First-principles data

| formula | symmetry | case | experiment | method | remark | result |
|---|---|---|---|---|---|---|
| zirconium monotelluride | P-6m2 | +2.4% strain along [11-20], no Poisson relaxation | - | DFT (r2SCAN) | - | density of states within about 0.2 eV of the Fermi energy 0.147 states/eV per atom; E<sub>strained</sub> − E<sub>unstrained</sub> 5.561 meV per atom; uniaxial tensile stress (negative in compression) 3.075 GPa |
| Ga<sub>5</sub>N<sub>3</sub>P<sub>2</sub> | R3m | - | - | DFT (PBEsol) | - | density of states within about 0.2 eV of the Fermi energy 0.051 states/eV per atom |
| B<sub>4</sub>VW | Pmmm | [100] axis strained uniaxially by -1% | - | hybrid DFT (HSE06) | - | density of states within about 0.2 eV of the Fermi energy 0.307 states/eV per atom; E<sub>strained</sub> − E<sub>unstrained</sub> 1.655 meV per atom; uniaxial tensile stress (negative in compression) -6.375 GPa |
| CoRh<sub>4</sub> | I4/m | - | - | optB88-vdW | - | density of states within about 0.2 eV of the Fermi energy 1.426 states/eV per atom; degree of spin polarisation around E<sub>F</sub> -2.30 %; max. atomic spin moment m<sub>s</sub> 1.509 μB |
| sudovikovite (platinum diselenide) | - | under +1.8% shear between [1-100] and [11-20] | - | DFT-LDA | - | density of states within about 0.2 eV of the Fermi energy 0.242 states/eV per atom; Fermi velocity averaged over the Fermi surface 3.793 10⁵ m/s |
| CsKPRb | P6<sub>3</sub>mc | - | - | DFT (PBEsol) | - | density of states within about 0.2 eV of the Fermi energy 0.462 states/eV per atom |
| GeTaV | I4/mmm | - | - | DFT-LDA | - | density of states within about 0.2 eV of the Fermi energy 0.574 states/eV per atom |
| Co<sub>6</sub>FeV | P-6m2 | - | - | DFT (r2SCAN) | doubtful | density of states within about 0.2 eV of the Fermi energy 0.951 states/eV per atom; degree of spin polarisation around E<sub>F</sub> -65.69 %; max. atomic spin moment m<sub>s</sub> 2.911 μB |
| C<sub>3</sub>Hf<sub>5</sub>NbTa | P3m1 | - | - | hybrid DFT (HSE06) | - | density of states within about 0.2 eV of the Fermi energy 0.356 states/eV per atom |
| NiPt<sub>3</sub> | P4/mmm | - | - | WC | - | density of states within about 0.2 eV of the Fermi energy 1.523 states/eV per atom; Fermi velocity averaged over the Fermi surface 3.271 10⁵ m/s; degree of spin polarisation around E<sub>F</sub> -16.10 %; max. atomic spin moment m<sub>s</sub> 0.699 μB |
| AsW | Pnma | +2% biaxial strain parallel to (001) | - | DFT (r2SCAN) | - | density of states within about 0.2 eV of the Fermi energy 0.419 states/eV per atom; E<sub>strained</sub> − E<sub>unstrained</sub> 9.184 meV per atom; mean in-plane stress σ<sub>∥</sub> (positive = tensile) 4.226 GPa |
| Ti | Cccm | - | - | DFT (PBEsol) | - | density of states within about 0.2 eV of the Fermi energy 1.952 states/eV per atom |
| Ag<sub>2</sub>Au<sub>2</sub>Pt | Cm | - | - | AM05 | - | density of states within about 0.2 eV of the Fermi energy 0.311 states/eV per atom |
| Mo<sub>2</sub>Se<sub>4</sub>SnTe<sub>2</sub> | P3m1 | - | - | rev-vdW-DF2 | - | density of states within about 0.2 eV of the Fermi energy 0.250 states/eV per atom |
| Hf<sub>3</sub>PdSb<sub>2</sub>Zr<sub>3</sub> | P-62m | +4.5% biaxial strain in (0001), no Poisson relaxation | - | DFT (PBEsol) | - | density of states within about 0.2 eV of the Fermi energy 0.579 states/eV per atom; E<sub>strained</sub> − E<sub>unstrained</sub> 75.40 meV per atom; mean in-plane stress σ<sub>∥</sub> (positive = tensile) 11.58 GPa |
| AgCuGa<sub>2</sub>Ta<sub>4</sub> | Pm | - | - | DFT (r2SCAN) | - | density of states within about 0.2 eV of the Fermi energy 0.423 states/eV per atom |
| ScMnPt2 | P4/mmm | -3.6% biaxial strain in the (001) plane, other dimensions held | - | DFT (r2SCAN) | - | density of states within about 0.2 eV of the Fermi energy 0.235 states/eV per atom; Fermi velocity averaged over the Fermi surface 6.471 10⁵ m/s; degree of spin polarisation around E<sub>F</sub> -75.73 %; max. atomic spin moment m<sub>s</sub> 3.862 μB |
| NpN | Fm-3m | - | - | DFT-LDA | - | density of states within about 0.2 eV of the Fermi energy 2.019 states/eV per atom; Fermi velocity averaged over the Fermi surface 1.631 10⁵ m/s; degree of spin polarisation around E<sub>F</sub> 69.78 %; G<sub>H</sub> 85.94 GPa; VRH Young's modulus 228.5 GPa; single-crystal elastic constant C11 431.7 GPa |
| MoPt5 | P-62m | - | - | PBEsol+SOC | - | density of states within about 0.2 eV of the Fermi energy 1.119 states/eV per atom |
| L10 CoPt | P4/mmm | +4.5% biaxial strain parallel to (001) | CoPt (P4/mmm): ordered moment 1.7 μB (for Co, on a powder) | PBEsol+SOC | - | density of states within about 0.2 eV of the Fermi energy 1.345 states/eV per atom; max. atomic spin moment m<sub>s</sub> 1.864 μB; magnitude of the largest atomic orbital magnetic moment 0.092 μB |
| Co<sub>4</sub>MoNbNi<sub>2</sub> | Cmmm | - | - | DFT (PBEsol) | - | density of states within about 0.2 eV of the Fermi energy 0.801 states/eV per atom; degree of spin polarisation around E<sub>F</sub> -19.45 %; max. atomic spin moment m<sub>s</sub> 0.108 μB |
| Sr2AuZn | P21/m | on the lattice of Sr2RhZn | - | DFT-LDA | - | density of states within about 0.2 eV of the Fermi energy 0.571 states/eV per atom |
| AuAg8 | I4/mmm | - | - | DFT-LDA | - | density of states within about 0.2 eV of the Fermi energy 0.276 states/eV per atom |
| Sc2Ti3N4 | P-3m1 | +2% biaxial strain in the (0001) plane, other dimensions held | - | optPBE-vdW | - | density of states within about 0.2 eV of the Fermi energy 0.497 states/eV per atom; E<sub>strained</sub> − E<sub>unstrained</sub> 13.10 meV per atom; mean in-plane stress σ<sub>∥</sub> (positive = tensile) 9.174 GPa |
| ordered RhIn<sub>0.25</sub>Al<sub>0.75</sub> | P4/mmm | -3% biaxial strain in (001), no Poisson relaxation | - | DFT (PBEsol) | - | density of states within about 0.2 eV of the Fermi energy 0.277 states/eV per atom; E<sub>strained</sub> − E<sub>unstrained</sub> 36.74 meV per atom; mean in-plane stress σ<sub>∥</sub> (positive = tensile) -15.11 GPa |
| Co<sub>4</sub>Ta<sub>2</sub>W<sub>3</sub> | P-3m1 | at the lattice parameters of Ta<sub>2</sub>W<sub>3</sub>Mo<sub>4</sub> | - | DFT-LDA | - | density of states within about 0.2 eV of the Fermi energy 1.252 states/eV per atom; degree of spin polarisation around E<sub>F</sub> -11.77 %; max. atomic spin moment m<sub>s</sub> 1.379 μB |
| Al<sub>3</sub>Nb<sub>4</sub> | I4/mmm | +1.5% biaxial strain parallel to (001) | - | mTASK | - | density of states within about 0.2 eV of the Fermi energy 0.793 states/eV per atom |
| Co<sub>5</sub>Ni<sub>3</sub>Pt<sub>2</sub> | Amm2 | - | - | DFT (r2SCAN) | - | density of states within about 0.2 eV of the Fermi energy 0.897 states/eV per atom; degree of spin polarisation around E<sub>F</sub> -67.62 %; max. atomic spin moment m<sub>s</sub> 2.012 μB |
| Fe2WCSn | P4/mmm | +2% biaxial strain in the (001) plane, other dimensions held | - | HISS | - | density of states within about 0.2 eV of the Fermi energy 0.241 states/eV per atom; degree of spin polarisation around E<sub>F</sub> -67.55 %; max. atomic spin moment m<sub>s</sub> 2.637 μB |
| Ru2Al3 | I4/mmm | +1.5% uniaxial strain along [100] | - | rSCAN | doubtful: the average over energy may be far from the value at the Fermi level itself, and can even change the other way | density of states within about 0.2 eV of the Fermi energy 0.230 states/eV per atom |
| AgNiTi<sub>4</sub> | P4/mmm | +1% biaxial strain parallel to (110) | - | r2SCAN+rVV10 | - | density of states within about 0.2 eV of the Fermi energy 0.674 states/eV per atom; E<sub>strained</sub> − E<sub>unstrained</sub> 1.560 meV per atom; mean in-plane stress σ<sub>∥</sub> (positive = tensile) 1.529 GPa |
| Fe<sub>3</sub>Ir<sub>4</sub>Si | I4/mmm | - | - | DFT (r2SCAN) | not the ground state; doubtful: it relaxed to a cell whose proportions differ from the given one's by over 8% | density of states within about 0.2 eV of the Fermi energy 0.473 states/eV per atom; degree of spin polarisation around E<sub>F</sub> -31.97 %; G<sub>H</sub> 91.06 GPa; VRH Young's modulus 243.7 GPa; single-crystal elastic constant C11 366.3 GPa; single-crystal elastic constant C12 168.8 GPa |